Ta₂SnO₆ in C2/m, under biaxial strain of -0.8% in the (001) plane by r²SCAN → conduction-band effective mass 0.96 m_e
MgAg₂SiTe₄ in I-42m by PET-OMAD-S (machine-learned potential) → lowest Γ-point phonon frequency excluding acoustic modes (imaginary reported as negative) 33.32 cm⁻¹
CuCo₅ in Cmmm, under biaxial strain of +1.5% in the (100) plane by r²SCAN → volume per atom 11.1 Å^3/atom
ordered Ti₁.₅Zr₀.₅BiP in P-6m2, P3m1 atomic arrangement with 23% mixed pairs by r²SCAN-L (remark: doubtful: it includes the strain energy of another functional's geometry) → E_rel (reference: P3m1 ordering, 27% unlike pairs) 1.679 meV per atom
N in C2/m by DD-RSH-CAM → calculated band gap E_g 15.41 eV [measured: N2 (Pa-3): optical gap 8.5 eV (film, 6 K, VUV absorption)]
C6F4I2 in P21/c, at 2 GPa by SOGGA11 → calculated minimum vertical band gap 3.265 eV
Cs2CaZn2S4 in C2/m by PBEsol → conduction-band effective mass 0.28 m_e
Cl in Pbca by rVV10 → calculated band gap E_g 1.61 eV
MgV2ZrO6 in R3, spins alternating (0001) planes by HSE06 → largest local magnetic moment (spin contribution) 1.811 μ_B
LaRhTl4Si2 in P4/mmm by HSE06 → volume per atom 23.7 Å^3/atom
BaCaNH in P6₃mc by HSE06 (remark: doubtful: two programs disagree under PBEsol) → first-shell Ba bond distance (max.) 2.706 angstrom
CsMg₃CdBi₃ in Pmm2 by MACE-MPA-0 (machine-learned potential) → VRH shear modulus G 8.89 GPa, aggregate Young's modulus Y (VRH) 23.27 GPa, ν_VRH 0.309, longitudinal wave speed c_L in a polycrystal 2.390 km s⁻¹, transverse wave speed c_T in a polycrystalline solid 1.256 km s⁻¹, elastic-constant Debye temperature T_D 128.1 K